Computed values

PbSnS2 (No. 26) by DD-RSH-CAM with spin-orbit coupling => calculated Eg 0.80 eV; vs experiment: PbSnS2 (Pnma): optical gap = 1.05 eV
Tl2SiO3 (No. 36) by DD-RSH-CAM with spin-orbit coupling => calculated Eg 4.13 eV
In4S3 (Pnnm) by evGW0 => calculated Eg 1.40 eV
AlCrZr12N16 (P4/mmm) by r2SCAN meta-GGA => calculated Eg 0.00 eV
MgThSe3 (Cmcm) by HSE06 hybrid DFT => calculated Eg 1.51 eV
Li2Ca2Cu3Zn12 (No. 166) by r2SCAN meta-GGA => calculated Eg 0.00 eV
LaAu2Si2 (No. 139) by r2SCAN meta-GGA => calculated Eg 0.00 eV
InGaP2 (No. 33) by an optimally tuned hybrid with spin-orbit coupling => calculated Eg 1.98 eV; vs experiment: InGaP2 (phase not stated): band gap = 1.86 eV (lattice-matched to GaAs; varies with ordering)
Zn2SiO4 (I-42d) by HSE06 hybrid DFT => calculated Eg 4.73 eV; vs experiment: Zn2SiO4 (willemite, R-3): band gap = 5.4 eV
Zn16Zr15TiN32 (P3m1) by TASK => calculated Eg 2.56 eV
MgPo (No. 225) by r2SCAN meta-GGA (remark: without spin-orbit coupling) => calculated Eg 0.47 eV
Ag2MgSnTe4 (No. 82) by HSE06 hybrid DFT => calculated Eg 1.09 eV
Bi4Ti3O12 (Pc) by r2SCAN meta-GGA => calculated Eg 2.78 eV; vs experiment: Bi4Ti3O12 (phase not stated): band gap = 2.9 eV
PbZn2Pt2O8 (Pnnm) by HSE06 hybrid DFT => calculated Eg 1.73 eV
B3N2 (No. 220) by HSE06 hybrid DFT => calculated Eg 2.51 eV
Sc9CO8 (No. 139) by DFT (PBEsol) => calculated Eg 0.00 eV
As2Se2S (No. 12) by HSE06 hybrid DFT => calculated Eg 1.11 eV; vs experiment: As2Se2S (amorphous): optical gap = 1.62 eV (298 K, glass; edge at 15% transmission, 0.178 cm thick (absorption about 8 cm-1), optical transmission)
AuBr (No. 216) by r2SCAN+rVV10 (remark: without spin-orbit coupling) => calculated Eg 0.00 eV
Cs3Hf3Ge3SbO16 (No. 160) by r2SCANh => calculated Eg 5.23 eV
Tm4As3S3 (P4mm) by r2SCAN meta-GGA (remark: 4f levels left out) => calculated Eg 0.00 eV
Sc3B4S (No. 166) by r2SCAN meta-GGA => calculated Eg 0.00 eV
GeSbSe (No. 12) by HSE06 hybrid DFT => calculated Eg 0.54 eV
Rb4Na2PdGe2S8 (No. 2) by HSE06 hybrid DFT => calculated Eg 2.85 eV
Sn3Ge5Si2O20 (No. 35) by HSEsol => calculated Eg 3.91 eV
CdSnTe2 (P3m1) by r2SCAN+rVV10 => calculated Eg 1.01 eV
K3CuMg2Si2O8 (No. 29) by r2SCAN+rVV10 => calculated Eg 2.08 eV
Sn2GeTe3 (No. 144) by HSE06 hybrid DFT => calculated Eg 0.72 eV
TlMoF4 (P21/c) by HSE06 hybrid DFT => calculated Eg 3.69 eV
TlSe-type TlInS2 (I4/mcm) by r2SCAN meta-GGA => calculated Eg 1.24 eV; vs experiment: TlInS2 (layered, C2/c): band gap = 2.28 eV (fundamental absorption edge)
Mg3Zn3Mn2Mo7ON14 (P3m1) by HSE06 hybrid DFT => calculated Eg 1.01 eV
BaSr3In5Ga3Ge15 (R3) by HSE06 hybrid DFT => calculated Eg 0.64 eV
KNaLiP7 (Pbca) by HSE06 hybrid DFT => calculated Eg 2.83 eV